First-principles data

At the PET-MAD-S 1.6+D3(BJ) (machine-learned potential) level, InGa5Te6 (Cm) shows a bulk modulus of 24 GPa.
According to GGA-PBE, cubic In4Sb3P (P-43m) has a bulk modulus of 41 GPa.
At the SevenNet-0 (machine-learned potential) level, Mg3ZnSe4 (Cmmm) shows a bulk modulus of 68 GPa.
At the MACE-MPA-0 (machine-learned potential) level, rhombohedral In3GaS6 (R3) shows a bulk modulus of 77 GPa.
According to PET-MAD-S 1.6 (machine-learned potential), monoclinic In2TeS (Cm) has a bulk modulus of 25 GPa.
According to r2SCAN meta-GGA, Mg3GaAs (Pm-3m) has a bulk modulus of 43 GPa.
At the PET-OMat-S (machine-learned potential) level, rhombohedral Cd3ZnSeTe3 (R3m) shows a bulk modulus of 38 GPa.
According to GGA-PBE, LaSi2NbO8 (I-4m2) has a bulk modulus of 168 GPa.
According to PET-OMAD-S (machine-learned potential), orthorhombic Al3P2N (Cmc21) has a bulk modulus of 110 GPa.
According to PET-MAD-S 1.6 (machine-learned potential), TaSiC2 (P3m1) has a bulk modulus of 209 GPa.
According to MACE-MPA-0 (machine-learned potential), monoclinic CrZrCN (Cm) has a bulk modulus of 206 GPa.
According to PBE+D3(BJ), cubic SiS2 (Pa-3) has a bulk modulus of 112 GPa.
According to GGA-PBEsol, hexagonal K2Be2AsBi (P-6m2) has a bulk modulus of 34 GPa.
According to PET-MAD-S 1.6 (machine-learned potential), trigonal Sn3Si5 (P3m1) has a bulk modulus of 64 GPa.
At the GGA-PBE level, orthorhombic GaAlPSb (Pmm2) shows a bulk modulus of 61 GPa.
At the MEAM (force field) level, orthorhombic Co3Fe2Ni (Pmm2) shows a bulk modulus of 201 GPa.
At the r2SCAN meta-GGA level, cubic Ca2Ge (Fm-3m) shows a bulk modulus of 38 GPa.
At the r2SCAN meta-GGA level, tetragonal CsGeFI2 (P4/mmm) shows a bulk modulus of 28 GPa.
At the PET-OMat-S (machine-learned potential) level, tetragonal Li2CrCoP2 (P-4m2) shows a bulk modulus of 61 GPa.
According to MACE-MPA-0 (machine-learned potential), orthorhombic MoMn5Ir2 (Amm2) has a bulk modulus of 120 GPa.
According to DFT-LDA, InTe (P63/mmc) (on the lattice of InSe) has a bulk modulus of 69 GPa. Experiment gives InTe (I4/mcm) a bulk modulus of 28.7 GPa (high-pressure diffraction).
According to GGA-PBE, cubic BaZn (Pm-3m) has a bulk modulus of 21 GPa.
At the PET-OMat-S (machine-learned potential) level, monoclinic WCrAl8 (C2/m) shows a bulk modulus of 112 GPa.
At the PET-OMAD-S (machine-learned potential) level, hexagonal NbP (P-6m2) (in the WP lattice) shows a bulk modulus of 262 GPa. When unstrained NbP (I41md) is measured, the bulk modulus is 207 GPa (synchrotron XRD in a diamond anvil cell).
According to PET-OMat-S (machine-learned potential), Pd4GeSi3 (P21) has a bulk modulus of 136 GPa.
At the MACE-MPA-0 (machine-learned potential) level, CrZr3N4 (R-3m) shows a bulk modulus of 226 GPa.
At the MACE-MPA-0 (machine-learned potential) level, Al3P2As (Imm2) (on the lattice of Ga3P2As) shows a bulk modulus of 89 GPa.
According to PET-OMat-S (machine-learned potential), tetragonal Hf2Nb2TiC5 (I4mm) has a bulk modulus of 253 GPa.
At the PET-OMat-S (machine-learned potential) level, rhombohedral K4SnP2 (R-3m) shows a bulk modulus of 13 GPa.
At the PET-MAD-S 1.6 (machine-learned potential) level, orthorhombic TaNbW2 (Pmmm) shows a bulk modulus of 183 GPa.
According to MACE-MPA-0 (machine-learned potential), TiV2NbSi8 (Pmm2) has a bulk modulus of 145 GPa.
At the MACE-MPA-0 (machine-learned potential) level, monoclinic Tl2Na3Ag3Se4 (Cm) shows a bulk modulus of 18 GPa.